First-principles data

Compound & Space group & System & experimental value & Method & Remark & Result \\
\hline
B1 DyAs & - & - & volume = 24.14 Å³/atom (diffraction) & r²SCAN+rVV10 & - & volume per atom 24.2 Å3/atom \\
Rb1 S2 Ta1 & P63/mmc & - & - & r²SCAN & - & volume per atom 20.9 Å3/atom \\
Bi3 Cl1 S4 & P21/m & (201) surface plane & - & r²SCAN & - & surface energy 0.10 J/m^2 \\
SrPb4Se5 & I4/m & temperature: 600, bands: hse06, carriers: holes, doping: 19 & - & r²SCAN's bands fitted to HSE06's (with spin-orbit coupling) & - & bandgap of the input band structure (HSE06 with SOC) 1.02 eV \\
S2 Sb2 Te1 & Pnma & (100) surface plane & - & r²SCAN+D4 & - & ionization energy 5.44 eV \\
Br1 Nb1 O2 & Pnma & - & - & HSE & - & calculated bandgap energy 2.72 eV \\
O5 Rb2 Si2 & P42/nmc & - & - & r²SCAN & - & total magnetic moment per atom 0.00 μ_B/atom \\
MgSi & P21/m & (101) surface & - & r²SCAN & - & surface energy 0.77 J/m^2 \\
Zn2SnSiN4 & I-4 & (102) surface & - & r²SCAN & may be polar & surface energy 2.04 J/m^2 \\
PtGaAl & F-43m & - & - & r²SCAN & - & volume per atom 17.2 Å3/atom \\
La1 S1 Te2 & Cmcm & - & - & r²SCAN+rVV10 & - & heat of formation -1.50 eV per atom \\
O9 Ta2 Zr2 & Pm & - & - & HSE & - & calculated bandgap energy 3.89 eV \\
Ac2 Ge2 O7 & P21/c & temperature: 300 & - & r²SCAN & - & κ_L along c at room temperature (r2SCAN-BTE) 1.20 W/m·K \\
C1 Mg1 N2 & R-3m & (01-12) surface plane & - & r²SCAN & - & ionization energy 5.67 eV \\
Al4 C1 N4 Zr1 & R3m & - & - & r²SCAN & - & crystal density 3.97 g/cc; formation energy ΔE_cp relative to the most competing phases 132 meV per atom; E_coh per atom 6.06 eV per atom \\
Ag2 Be1 O4 Si1 & Pc & - & - & r²SCAN & - & heat of formation -1.93 eV per atom \\
Ge1 Sn3 & I-42d & - & - & r²SCAN & - & total magnetic moment per atom 0.00 μ_B/atom \\
In2 Se3 & Cc & - & In2 Se3 (orthorhombic): density = 5.67 g/cm³; In2 Se3 (phase not stated): cohesive energy = 3.05 eV per atom (heats of formation) & r²SCAN+rVV10 & - & crystal density 5.93 g/cc; formation energy ΔE_cp relative to the most competing phases -20 meV per atom; E_coh per atom 3.35 eV per atom \\
epsilon-MoO3 & - & - & - & the Bethe-Salpeter equation (on r²SCAN's bands, from G0W0's gap) & - & calculated optical gap (first bright exciton, based on the G₀W₀ band gap) 3.57 eV \\
A15 Mo3Ge & Pm-3n & (310) surface plane & - & GGA-PBEsol & - & electron work function 4.42 eV \\
Al1 Bi1 Se2 & R-3m & - & - & r²SCAN+rVV10 & - & rigidity modulus 22 GPa; Young's modulus E 60 GPa \\
Cl3 Cs1 & P63/mmc & - & - & HSE06+D3 & - & total magnetic moment per atom 0.00 μ_B/atom \\
Ba4La4AlTi7O21N3 & P1 & - & - & r²SCAN & - & volume per atom 12.4 Å3/atom \\
Cu1 Pd1 Te2 & P-3m1 & - & - & r²SCAN & - & intrinsic resistivity at 300 K 18.3 uOhm cm \\
Ag2 Be9 S10 & P-4m2 & - & - & r²SCAN & - & volume per atom 14.9 Å3/atom \\
FeAl2TiN4 & P3m1 & - & - & r²SCAN & - & volume per atom 10.3 Å3/atom \\
In3GaO6 & R3 & - & - & HSE & - & heat of formation -1.67 eV per atom \\
In3 Li2 Na1 S3 Se3 & P31m & - & - & r²SCAN+rVV10 & - & rigidity modulus 25 GPa; Young's modulus E 65 GPa \\
Y2HfS5 & Pnma & - & - & r²SCAN+rVV10 & - & calculated bandgap energy 1.51 eV \\
Al3 Co2 Mn5 V2 & Immm & (101) surface plane & - & r²SCAN & - & surface energy 2.32 J/m^2 \\
Ge2 Li1 Se4 Y1 & Cm & (110) surface plane & - & r²SCAN & - & surface energy 0.32 J/m^2 \\
As1 S1 Sc1 & P3m1 & (0001) surface plane & - & r²SCAN & - & surface energy 0.06 J/m^2 \\